Calculated properties

* PtSi2 (Fm-3m): HSE06 lowest Γ-point phonon frequency excluding acoustic modes (imaginary reported as negative) 259.6 cm⁻¹
* SnNiRhHf (F-43m): HSE06 (remark: without LO-TO splitting) highest Γ-point phonon frequency 169 cm⁻¹
* CuAu-ordered AlGaAs2 (P-4m2), -2.25% biaxial strain in the (100) plane: PBEsol strain energy Es 11.04 meV/atom, average in-plane normal stress (+ tensile, − compressive) -3.451 GPa
* YSi2 (P6/mmm), +1.6% uniaxial strain along [0001]: PET-MAD-S 1.6 (machine-learned potential) volume per atom 19 Å³/atom [experiment: unstrained YSi2 (P6/mmm): volume = 17.53 Å³/atom (diffraction)]
* inverse perovskite InSc3N: r²SCAN volume per atom 18 Å³/atom [experiment: volume = 17.60 Å³/atom (diffraction)]
* Al2BaTe2Se2 (Pnc2): r²SCAN (remark: doubtful) hole effective mass (harmonic mean over directions) 0.648 mₑ
* In4AlP4Sb (P1): evGW0@r2SCAN calculated band gap 1.6 eV
* Zn3PdRh2 (P4/mmm), +1% biaxial strain in the (100) plane, other dimensions held: PBEsol+DMFT long-time d-shell moment in the paramagnet (maximum over sites) 0.064 μB, maximum equal-time d-shell moment 1.047 μB, quasiparticle mass renormalisation 1.133